DFT results

Rb2HgGe (No. 63)
functional: DFT (r2SCAN)
calculated band gap: 0.38 eV

Cs3Bi2Sb5 (No. 76)
functional: hybrid DFT (HSE06)
calculated band gap: 1.46 eV

Sr2Sn2V4WMoO22 (P1), start: r²SCAN
functional: GW (G0W0 from r2SCAN)
calculated band gap: 4.55 eV

KNbB2O6 (Pmn21)
functional: PBE0
calculated band gap: 5.83 eV

LiCa2In (No. 225)
functional: hybrid DFT (HSE06)
calculated band gap: 0.00 eV

WIr2B6 (Cmcm)
functional: hybrid DFT (HSE06)
calculated band gap: 0.00 eV

Au2InAlTe4 (No. 23)
functional: hybrid DFT (HSE06)
calculated band gap: 1.60 eV

RbBiO2 (No. 15)
functional: hybrid DFT (HSE06)
calculated band gap: 2.96 eV

AuInGeTe4 (No. 82)
functional: DFT (r2SCAN)
calculated band gap: 0.61 eV

In2W3O12 (No. 6)
functional: DFT (r2SCAN)
calculated band gap: 4.72 eV

Mg3GeSe4 (No. 65)
functional: DFT (r2SCAN)
calculated band gap: 1.54 eV

La2InGaO6 (No. 14)
functional: hybrid DFT (HSE06)
calculated band gap: 4.91 eV

LiZnInAsP (No. 25)
functional: DD-r2SCANH with spin-orbit coupling
calculated band gap: 1.24 eV

Rb8Ge4Sb4O3S13I4 (P1)
functional: hybrid DFT (HSE06)
calculated band gap: 2.87 eV

ScSe2 (No. 12)
functional: DFT (r2SCAN)
calculated band gap: 0.41 eV

wurtzite BP
functional: GW (G0W0 from r2SCAN)
calculated band gap: 1.90 eV
measured: BP (zincblende, F-43m): band gap 2.1 eV (300 K)

KCu2ScB2S6 (No. 176)
functional: hybrid DFT (HSE06)
calculated band gap: 2.66 eV

K2Cu4Si3Te9 (No. 204)
functional: hybrid DFT (HSE06)
calculated band gap: 0.51 eV

spinel CoRh2O4
functional: r2SCAN+U
calculated band gap: 1.28 eV

SrScS2 (No. 166)
functional: DFT (r2SCAN)
calculated band gap: 0.00 eV

KAcS2 (No. 227)
functional: r2SCAN+rVV10
calculated band gap: 2.98 eV

Ga3Rh5O12 (R3)
functional: hybrid DFT (HSE06)
calculated band gap: 3.21 eV

Cd4As2Br3 (No. 205)
functional: hybrid DFT (HSE06)
calculated band gap: 1.89 eV

MoSe2 (R3m)
functional: HSE06+D3
calculated band gap: 1.14 eV
measured: MoSe2 (3-layer polytype, R3m): optical gap 1.51 eV (nanostructure, 2 layers, photoluminescence)